cubic silver selenide (Ag2Se) (Pn-3m, No. 224), P = 0.5 GPa | LDA | average volume per atom: 27.8 A^3/atom [experimental value: Ag2Se (P212121) at ambient pressure: volume = 19.80 Å³/atom (diffraction)]
tetragonal SnSi3 (P-4m2, No. 115), -1% isotropic strain within the (110) plane | PBEsol | average volume per atom: 23.0 A^3/atom
BiAlPAs (Pmm2) | r2SCAN | theoretical E_gap: 0.00 eV
SnSb (P4/mmm), +0.75% uniaxial strain along [110] | WC | density of electronic states g(E) within roughly 0.2 eV on either side of the Fermi level: 0.543 states/eV per atom | E_strained − E_unstrained: 0.146 meV per atom | uniaxial stress σ (positive in tension): 0.121 GPa
hexagonal TaInS2 (P-6m2, No. 187) | PET-OMAD-S (machine-learned potential) | average volume per atom: 20.1 A^3/atom
LaScS3 (Pnma) | PBE | CBM effective mass: 0.68 m₀
LiOH (P4/nmm), +2% biaxial strain in the (001) plane | LDA | static dielectric constant: 9.1
orthorhombic CsLuTi2O6 (Amm2, No. 38), P = 6 GPa | mBJ | harmonic mean of the directional hole effective masses: 1.570 m₀
orthorhombic bismuth niobate (BiNbO4) (Cmmm, No. 65) | PET-OMat-S (machine-learned potential) | B_0: 149 GPa
orthorhombic Sc2InGaN4 (Fmmm, No. 69) | PBE | average volume per atom: 11.6 A^3/atom
rhombohedral antimony arsenide (SbAs) (R3m, No. 160) | LDA | density of electronic states g(E) within roughly 0.2 eV on either side of the Fermi level: 0.074 states/eV per atom
tetragonal InAgTe2 (P-421m, No. 113), +4.5% isotropic strain within the (100) plane | PBE | E_strained − E_unstrained: 14.26 meV per atom | average of the two in-plane principal stresses (tension taken as positive): 1.556 GPa